{"formula": "B2 cobalt monoaluminide", "xc": "DFT-PBE", "density of states within about 0.2 eV of the Fermi level [states/eV per atom]": 0.432, "shear modulus (Hill average) [GPa]": 109.4, "Young's modulus (Hill average) [GPa]": 272.7, "elastic constant C11 [GPa]": 278.0, "elastic constant C12 [GPa]": 129.2, "elastic constant C44 [GPa]": 141.7, "lab value": "Young's modulus 294 GPa (B2)"}
{"formula": "tricadmium diphosphide (Cd3P2)", "sg": "Pn-3m, cubic", "xc": "PET-OMat-S (machine-learned potential)", "volume [Å³ per atom]": 25, "lab value": "volume 22.25 Å³/atom (diffraction)"}
{"formula": "Pt4Pd2Si3", "sg": "Amm2", "xc": "PET-MAD-S 1.6 (machine-learned potential)", "shear modulus (Hill average) [GPa]": 34.26, "Young's modulus (Hill average) [GPa]": 95.77}
{"formula": "ScLuAl2O6", "sg": "Pmma", "xc": "DFT-PBE", "density [g/cm³]": 6.175, "mean distance to the nearest neighbour [Å]": 1.942, "lattice constant a [Å]": 7.493, "lattice constant b [Å]": 5.187, "lattice constant c [Å]": 5.118, "mean distance from the Sc site to its 5 nearest neighbours [Å]": 2.170}